## GaAlN2 [R-3m], at 12 GPa
HSE06@PBE results
theoretical electronic band gap: 4.03 eV

## Sr2HfGeO6 [Fm-3m]
HSE06@PBE results
theoretical electronic band gap: 6.43 eV

## InSc2F9 [Cmmm]
GGA-PBEsol results
theoretical electronic band gap: 5.68 eV

## CaSrSn2O6 [P4/mmm]
HSE06@PBE results
theoretical electronic band gap: 3.32 eV

## KSrHfBiO6 [F-43m], +0.75% biaxial strain in the (111) plane
vdW-DF-cx results
theoretical electronic band gap: 0.93 eV

## rock-salt LiCl
HSE06@PBE results
theoretical electronic band gap: 7.76 eV
experiment: band gap 9.4 eV (rock salt, mostly low-temperature values)

## Zr2SiGeO8 [Cm]
GLLB-SC results
theoretical electronic band gap: 6.15 eV

## CdS [P63mc], on the lattice of CdSe
HSE06@PBE results
theoretical electronic band gap: 1.61 eV
experiment: unstrained CdS (P63mc): band gap 2.4 eV (295 K)

## HfZrVRe3 [P63mc]
DFT-LDA results
theoretical electronic band gap: 0.00 eV

## YSc2InN4 [I-4m2]
GLLB-SC results
theoretical electronic band gap: 2.36 eV

## stannite Cu2HgSnSe4 [I-42m]
rSCAN results
theoretical electronic band gap: 0.00 eV
experiment: band gap 0.17 eV (stannite, 300 K, direct)

## MgZn3O4 [P3m1]
GW (G0W0@PBE) results
theoretical electronic band gap: 2.54 eV
experiment: Mg0.25Zn0.75O (alloy, wurtzite, P63mc): band gap 3.8 eV (film, 300 K, optical absorption)

## YSiGeNbS8 [I-4m2], ε_biax = -3% in the (001) plane
HSE06@PBE results
theoretical electronic band gap: 1.88 eV

## LaYAl2O6 [I-42m], uniaxial strain ε = -3.6% along [100]
r²SCAN results
theoretical electronic band gap: 3.93 eV

## CuHfTiBi3 [Pmm2], +6.75% shear strain between [001] and [100]
GGA-PBEsol results
theoretical electronic band gap: 0.00 eV

## LaBi2O4Cl [P4/mmm]
PBE0@PBE results
theoretical electronic band gap: 2.93 eV
experiment: LaBi2O4Cl (P21/c): band gap 2.79 eV (powder, optical absorption edge)